Calculated properties

V$_{3}$In (space group Pm$\bar{3}$n, cubic)
functional: DFT (r2SCAN)
volume: 15 Å3/atom

ordered Sn$_{0.5}$Ge$_{0.5}$S$_{0.5}$Te$_{0.5}$ (space group Cm, monoclinic)
functional: DFT (r2SCAN)
volume: 27 Å3/atom

rock-salt ScN (space group Fm-3m), +3% uniaxial strain along [111]
functional: DFT-PBEsol
volume: 11 Å3/atom
experiment: unstrained ScN (Fm-3m): volume 10.94 Å³/atom (diffraction)

FrRhF6 (space group R-3)
functional: r2SCAN+rVV10
ΔE$_{f}$: -2.1 eV/atom

Ba2PdCuP2 (space group P-6m2)
functional: DFT-PBEsol
ΔE$_{f}$: -0.9 eV/atom

hcp Hf (space group P6$_{3}$/mmc, hexagonal), (10$\bar{1}$0) biaxial strain, ε$_{∥}$ = +1%, ε$_{⊥}$ = 0
functional: HSEsol
electronic density of states near the Fermi level (within about 0.2 eV): 0.499 states/eV per atom
Fermi velocity averaged over the Fermi surface: 5.430 10⁵ m/s
E(ε) − E(0): 3.423 meV per atom
mean in-plane stress σ$_{∥}$ (positive = tensile): 2.505 GPa

CuInAl3GaO8 (space group R3m), -1% biaxial strain in the (0001) plane
functional: DFT (r2SCAN)
volume: 10 Å3/atom

Fe$_{6}$InPb$_{5}$ (space group Imm2, orthorhombic)
functional: HISS
remark: doubtful: it includes the strain energy of another functional's geometry
mixing energy relative to FeIn and FePb in the P6/mmm structure: -12.04 meV per atom